Computed values

C<sub>5</sub>Si<sub>7</sub> (P3m1), at 6 GPa
functional: GFN1-xTB (tight binding)
mean atomic volume: 12.4 Å³/atom

lonsdaleite (carbon) (P6<sub>3</sub>/mmc), under biaxial strain of -1.5% in the (10-10) plane
functional: AIREBO (force field)
mean atomic volume: 5.5 Å³/atom
experimental value: unstrained C (P63/mmc): volume 5.56 Å³/atom (diffraction)

GaAl<sub>3</sub>P<sub>2</sub>Sb<sub>2</sub> (P-4m2), under biaxial strain of +3% in the (001) plane
functional: SevenNet-l3i5 (machine-learned potential)
mean atomic volume: 25.5 Å³/atom

TaNiAl2 (I-4m2), -4.5% uniaxial strain along [001]
functional: PBE
mean atomic volume: 14.6 Å³/atom

α-tungsten diphosphide, under biaxial strain of +1% in the (010) plane
functional: SevenNet-0 (machine-learned potential)
mean atomic volume: 15.0 Å³/atom
experimental value: unstrained WP2 (C2/m): volume 14.60 Å³/atom (diffraction)

NbNi3 (Pmmn), -1.2% biaxial strain in the (010) plane
functional: vdW-DF-cx
mean atomic volume: 11.8 Å³/atom
experimental value: unstrained NbNi3 (Pmmn): volume 12.44 Å³/atom (diffraction)

CSi13 (R3)
functional: LDA
mean atomic volume: 17.8 Å³/atom

β-sodium disulfide, under biaxial strain of +1% in the (0001) plane
functional: CHGNet 0.3.0 (machine-learned potential)
mean atomic volume: 23.3 Å³/atom
experimental value: unstrained NaS (R-3m): volume 26.23 Å³/atom (diffraction)